{"formula": "VWS2Te2", "sg": "P-6m2, No. 187", "xc": "DFT (r2SCAN)", "net magnetic moment μ [μB/atom]": 0.2}
{"formula": "indium iron fluoride (In2FeF4)", "sg": "I4/mmm, No. 139", "xc": "DFT (r2SCAN)", "remark": "doubtful", "electronic density of states near the Fermi level (within about 0.2 eV) [states/eV per atom]": 0.562}
{"formula": "Pt-Ga compound Pt3Ga", "sg": "Pm-3m, No. 221", "case": "lattice fixed to that of Fe3Ga", "xc": "DFT-PBEsol", "electronic density of states near the Fermi level (within about 0.2 eV) [states/eV per atom]": 0.412, "mean Fermi velocity ⟨v_F⟩ [10⁵ m/s]": 4.851}
{"formula": "ordered PtSe1.5Te0.5", "sg": "P3m1, No. 156", "case": "-2.4% biaxial (0001) strain at constant perpendicular cell length", "xc": "rev-vdW-DF2", "electronic density of states near the Fermi level (within about 0.2 eV) [states/eV per atom]": 0.532, "strain energy per atom [meV/atom]": 11.99, "avg. in-plane stress (+ = tension) [GPa]": -3.804}
{"formula": "plumbous oxide", "sg": "P4/nmm, No. 129", "case": "lattice fixed to that of SnO", "xc": "PBE+D3(BJ)", "remark": "without LO-TO splitting", "ω_max(Γ) [1/cm]": 481}
{"formula": "titanium platinum silicide (TiPtSi)", "sg": "Pnma, No. 62", "xc": "DFT-PBE", "V/N [Å³ per atom]": 15}
{"formula": "titanium nitride bromide", "sg": "Cmmm, No. 65", "case": "at p = 6 GPa", "measured": "TiNBr (Pmmn) at ambient pressure: volume = 18.26 Å³/atom (diffraction)", "xc": "DFT (r2SCAN)", "V/N [Å³ per atom]": 15}
{"formula": "mercury(I) nitrate", "sg": "R3m, No. 160", "xc": "DFT (r2SCAN)", "D_calc [g/cm^3]": 6.312, "mean nearest-neighbour distance [Å]": 1.565, "cell parameter a [Å]": 5.249, "average nearest-neighbor distance at the 9-coordinate Hg site [Å]": 2.750}
{"formula": "nickel cobalt silicide (NiCoSi)", "sg": "Pnma, No. 62", "xc": "DFT-PBE", "heat of formation [eV per atom]": -0.5}
{"formula": "ordered Ge1.5Si1.5N4", "sg": "Imm2, No. 44", "xc": "PET-OMat-S+D3(BJ) (machine-learned potential)", "heat of formation [eV per atom]": -0.6}
{"formula": "Ti3ZrSi3Ge", "sg": "Pm, No. 6", "case": "+2.4% biaxial (001) strain at constant perpendicular cell length", "xc": "DFT (LDA)", "electronic density of states near the Fermi level (within about 0.2 eV) [states/eV per atom]": 0.332}
{"formula": "BST 50/50", "sg": "Fm-3m, No. 225", "case": "-1.6% uniaxial strain parallel to [001]", "xc": "rigid-ion Morse (force field)", "V/N [Å³ per atom]": 12}
{"formula": "ordered Sn0.5Ge0.5", "sg": "Imm2, No. 44", "xc": "DFT (LDA)", "calculated bandgap [eV]": 0.0}
{"formula": "hafnium zirconium niobium nitride (HfZr2Nb2N5)", "sg": "R3m, No. 160", "case": "-1.6% isotropic strain within the (0001) plane", "xc": "optB86b-vdW", "electronic density of states near the Fermi level (within about 0.2 eV) [states/eV per atom]": 0.339}
{"formula": "Sc2TlP3", "sg": "P-6m2", "xc": "optB88-vdW", "electronic density of states near the Fermi level (within about 0.2 eV) [states/eV per atom]": 0.425}
{"formula": "gallium aluminum nitride (Ga5AlN6)", "sg": "Cm, No. 8", "case": "at p = 7.5 GPa", "xc": "DFT-PBE", "V/N [Å³ per atom]": 11}
{"formula": "Fe-Co-Pt compound Fe2Co3Pt3", "sg": "P4mm, No. 99", "case": "+1% uniaxial strain parallel to [100]", "xc": "DFT (r2SCAN)", "net magnetic moment μ [μB/atom]": 1.6}
{"formula": "KZnErH6", "sg": "P3m1", "xc": "DFT (r2SCAN)", "remark": "not the ground state", "net magnetic moment μ [μB/atom]": 0.3}
{"formula": "vacancy-ordered double perovskite cesium palladium(IV) bromide", "xc": "DFT (r2SCAN)", "remark": "doubtful", "m_h* (harmonic average over directions) [m0]": 1.372}
{"formula": "ordered W0.5Mo0.5O3", "sg": "P4/mmm, No. 123", "case": "at p = 5 GPa", "xc": "DFT (LDA)", "remark": "doubtful", "electronic density of states near the Fermi level (within about 0.2 eV) [states/eV per atom]": 0.095}
{"formula": "ordered Sc0.75In0.25N", "sg": "R-3m, No. 166", "case": "-4.5% uniaxial strain parallel to [0001]", "xc": "DFT-PBEsol", "m_h* (harmonic average over directions) [m0]": 0.589, "strain energy per atom [meV/atom]": 26.28, "stress along the uniaxial loading direction (positive for tension) [GPa]": -15.71}
{"formula": "ruthenium germanide (RuGe)", "sg": "Pm-3m, No. 221", "xc": "DFT-PBE", "D_calc [g/cm^3]": 10.31, "mean nearest-neighbour distance [Å]": 2.629, "cell parameter a [Å]": 3.035, "average nearest-neighbor distance at the 8-coordinate Ge site [Å]": 2.629}
{"formula": "CsCl-type RuSc", "xc": "DFT (r2SCAN)", "remark": "without LO-TO splitting", "ω_max(Γ) [1/cm]": 217}
{"formula": "ordered Ti0.5Hf0.5O2", "sg": "Cmmm, No. 65", "xc": "DFT-PBEsol", "m_h* (harmonic average over directions) [m0]": 1.988}
{"formula": "ordered Zr0.25Ti0.75O2", "sg": "Cmmm, No. 65", "case": "[100], [010] shear strain component = +4.5%", "xc": "GFN1-xTB (tight binding)", "frequency of the lowest Γ-point optical mode (negative values denote imaginary frequencies) [1/cm]": -182.7}
{"formula": "copper monochloride", "sg": "P42/ncm, No. 138", "xc": "PET-MAD-S 1.6+D3(BJ) (machine-learned potential)", "ΔE relative to I41/amd [meV/atom]": -10.23}
{"formula": "Zr3Si3N8", "sg": "P-6, No. 174", "xc": "DFT-PBE", "heat of formation [eV per atom]": -1.0}
{"formula": "thallium niobium selenide (Tl3NbSe4)", "sg": "I-43m, No. 217", "xc": "revTPSS", "calculated bandgap [eV]": 2.0}
{"formula": "Ca-Hg-Bi compound CaHg2Bi2", "sg": "P-3m1, No. 164", "xc": "PET-OMAD-S (machine-learned potential)", "remark": "without LO-TO splitting", "ω_max(Γ) [1/cm]": 163}
{"formula": "ordered Ga1.5In0.5O3", "sg": "Cm, No. 8", "case": "at p = 7.5 GPa", "xc": "GFN1-xTB (tight binding)", "V/N [Å³ per atom]": 11}
{"formula": "TiVS3Se", "sg": "P3m1", "case": "on the lattice of TiMoS3Se", "xc": "PBE+D3(BJ)", "electronic density of states near the Fermi level (within about 0.2 eV) [states/eV per atom]": 0.379, "electron spin polarization in an energy window around E_F [%]": -36.70, "largest atomic spin magnetic moment [Bohr magnetons]": 0.776}
{"formula": "niobium vanadium oxide (NbV3O8)", "sg": "P2/m, No. 10", "case": "[100], [010] shear strain component = +2.4%", "xc": "DFT-PBEsol", "net magnetic moment μ [μB/atom]": 0.3}